First-principles data

Li₂AgAuO₂ (Fmmm), neutral Ag-site vacancy, 36-atom cell, from the pure elements by PBEsol => defect formation energy 0.85 eV
Na₄TlCl₄Br (11-20) (R-3m), 8.1 Å film by PBEsol => E_vac − E_CBM 2.31 eV
O3-KCrS₂, neutral native S interstitial, 28-atom cell by PBE => max. displacement of host atoms 0.745 Å
Pt₈In₂As (P4/mmm), Ag replacing Pt (site 3 of 3), 12.5% Ag by PBEsol => D(E) averaged from about 0.4 eV below to about 0.4 eV above E_F 0.289 states/eV per atom
Hf₂Sn₂S₃Te₃Se₂ (Pm) by r2SCAN+rVV10 => D(E) averaged from about 0.4 eV below to about 0.4 eV above E_F 0.179 states/eV per atom
In₅P₂As₂Sb (I-4m2) by LDA => volume per atom 27.5 Å3/atom
CeHfO4 (P4/mmm) by PBE (remark: doubtful: the cell and its end members may not have kept one structure) => ΔE_mix vs. Fm-3m CeO₂ and Fm-3m HfO₂ 58.97 meV atom⁻¹
ordered InP₀.₂As₀.₈ (Cm), neutral In-site vacancy (site 1 of 5), 30-atom cell, from the pure elements by PBEsol (remark: doubtful) => defect formation energy 3.20 eV
Ga2AlPAs2 (P3m1), (11-20) surface, 8.0 Å film by r2SCAN => E_vac − E_CBM 4.03 eV
In₄AlGaAs₆ (010) (Cm), 18.9 Å film by HSEsol => theoretical bandgap 1.13 eV
wurtzite CdTe (11-20) (P6₃mc), 11.6 Å film by r2SCAN => ionization potential 5.65 eV; vs measured: CdTe (phase not stated): ionisation energy = 5.78 eV (photothreshold)
2H-SnS2 (P-3m1), sheet, 2 layers by GLLB-SC => theoretical bandgap 2.72 eV; vs measured: SnS2 (P-3m1): band gap = 2.27 eV (monolayer)
C54 TiSi₂ (001), 6.4 Å film by PBEsol => electron work function 3.83 eV; vs measured: TiSi2 (Fddd): work function = 3.95 eV
C (C2/m), neutral H interstitial, 36-atom cell by LDA => total spin moment per cell 1 μB, max. atomic spin moment m_s 0.223 μB
CuAl4 (Immm) by PBEsol => D(E) averaged from about 0.2 eV below to about 0.2 eV above E_F 0.402 states/eV per atom
MgTe (F-43m), (110) surface, 6.9 Å film by HSE06@PBE => theoretical direct band gap 3.126 eV; vs measured: bulk MgTe (F-43m): band gap = 3.5 eV (quoted in the Experimental column of Table 1)